Computed values

- Nb3Ni4Ge4 (space group Immm): r2SCAN on-site magnetic moment m_Ni 0.19 Bohr magnetons
- Ac2UNpN6 (space group Fm-3m): r2SCAN on-site magnetic moment m_U -0.09 Bohr magnetons, on-site magnetic moment m_Np 1.11 Bohr magnetons, on-site magnetic moment m_N -0.04 Bohr magnetons
- Ni4Pd (space group Immm): r2SCAN on-site magnetic moment m_Pd 0.27 Bohr magnetons
- TiVO4 (space group Cm): r2SCAN+U on-site magnetic moment m_V 0.76 Bohr magnetons
- Hf4NbGa3 (space group I4/mcm): r2SCAN on-site magnetic moment m_Hf 0.22 Bohr magnetons, on-site magnetic moment m_Nb -0.11 Bohr magnetons
- Fe5Ni2Pt (space group I4/mmm): r2SCAN on-site magnetic moment m_Ni 0.81 Bohr magnetons, on-site magnetic moment m_Pt 0.46 Bohr magnetons
- EuZn2PN4 (space group I-42m): r2SCAN on-site magnetic moment m_Eu 6.24 Bohr magnetons
- BaRhAsF (space group P4/nmm): r2SCAN on-site magnetic moment m_Rh 0.32 Bohr magnetons
- Hf2VIn (space group P4/mmm): r2SCAN on-site magnetic moment m_Hf -0.08 Bohr magnetons, on-site magnetic moment m_V 1.81 Bohr magnetons
- TlMgUCl6 (space group P-31c): r2SCAN+U on-site magnetic moment m_U 2.72 Bohr magnetons
- CuMn5Cl12 (space group C2/m): r2SCAN+U+rVV10 on-site magnetic moment m_Cu -0.58 Bohr magnetons
- Cr4OF11 (space group C2): r2SCAN+U on-site magnetic moment m_O -0.38 Bohr magnetons
- Ca2MnPuO6 (space group R-3): r2SCAN+U on-site magnetic moment m_Mn 2.79 Bohr magnetons, on-site magnetic moment m_Pu 3.48 Bohr magnetons, on-site magnetic moment m_O -0.04 Bohr magnetons
- Pa(HPO3)2 (space group P-3m1): r2SCAN+rVV10 on-site magnetic moment m_Pa 0.80 Bohr magnetons
- Cs3CeF6 (space group Fm-3m): r2SCAN+U on-site magnetic moment m_Ce 0.93 Bohr magnetons
- Ca3Ru2O7 (space group P2/c): r2SCAN on-site magnetic moment m_Ru 1.12 Bohr magnetons; vs expt.: Ca3Ru2O7 (bilayered Ruddlesden-Popper n=2, field-induced ferromagnetic state, Cmc21): ordered moment = 1.73 μB (single crystal, for Ru, magnetisation)
- MgCoZn2 (space group I4/mmm): r2SCAN on-site magnetic moment m_Co 1.37 Bohr magnetons, on-site magnetic moment m_Zn -0.04 Bohr magnetons
- Rb3PuF6 (space group P21/c): r2SCAN+U on-site magnetic moment m_Pu 4.37 Bohr magnetons
- Sr2CdPtO6 (space group P21/c): r2SCAN on-site magnetic moment m_Pt 0.60 Bohr magnetons
- Y6FeIn2 (space group P-62m): r2SCAN on-site magnetic moment m_Fe -2.66 Bohr magnetons, on-site magnetic moment m_In -0.05 Bohr magnetons
- Mo3CoPtN (space group P213): r2SCAN on-site magnetic moment m_Co 1.72 Bohr magnetons, on-site magnetic moment m_Pt 0.07 Bohr magnetons
- Fe7Co (space group Cmmm): r2SCAN on-site magnetic moment m_Co 1.91 Bohr magnetons
- RhPd2Cu5 (space group I4/mmm): r2SCAN on-site magnetic moment m_Rh 0.26 Bohr magnetons
- SrLaZn2 (space group P4/mmm): r2SCAN on-site magnetic moment m_La 0.11 Bohr magnetons